First-principles data

Sc7Mg3Zr2Si8 [P2/m, No. 10] | r2SCAN | average volume per atom: 18.7 Å^3/atom
Cs2WCl6 [I4/mmm] | r2SCAN+rVV10 | average volume per atom: 29.4 Å^3/atom; vs experiment: Cs2WCl6 (Fm-3m): volume = 29.87 Å³/atom (293 K, diffraction)
MnHfO3 [Cmcm, No. 63] | r2SCAN+U | average volume per atom: 10.8 Å^3/atom
Mn3CrWN5 [P2_1, No. 4] | r2SCAN+rVV10 | average volume per atom: 12.2 Å^3/atom
Au2Se [Pn-3m] | PBE | average volume per atom: 29.3 Å^3/atom
ScHfFe3Ga [P-3m1, No. 164] | r2SCAN | average volume per atom: 14.9 Å^3/atom
GdBiI5Br [P1, No. 1] | r2SCAN+rVV10 | average volume per atom: 41.9 Å^3/atom
Li2MnH4 [I4/mmm, No. 139] | r2SCAN | average volume per atom: 9.1 Å^3/atom
GeNb2O6 [Cc, No. 9] | r2SCAN | average volume per atom: 12.7 Å^3/atom
EuPaCo2H6 [P4/mmm, No. 123] | r2SCAN | average volume per atom: 9.3 Å^3/atom
Tl2ThUO6 [Fm-3m, No. 225] | r2SCAN+U | average volume per atom: 17.1 Å^3/atom
silver zinc tin sulfide (Ag2ZnSnS4) [I-42m, No. 121] | PBE | average volume per atom: 23.6 Å^3/atom
CH3B3O3 [I2_12_12_1, No. 24] | PBE | average volume per atom: 20.2 Å^3/atom
CsRb2Cl3 [I4/mmm, No. 139] | r2SCAN+rVV10 | average volume per atom: 37.4 Å^3/atom
Li4NiCr3O8 [C2/m, No. 12] | r2SCAN | average volume per atom: 8.6 Å^3/atom
lithium indium sulfide (LiInS2) [Cm, No. 8] | r2SCANh | average volume per atom: 22.7 Å^3/atom; vs experiment: LiInS2 (Pna21): volume = 22.43 Å³/atom (diffraction)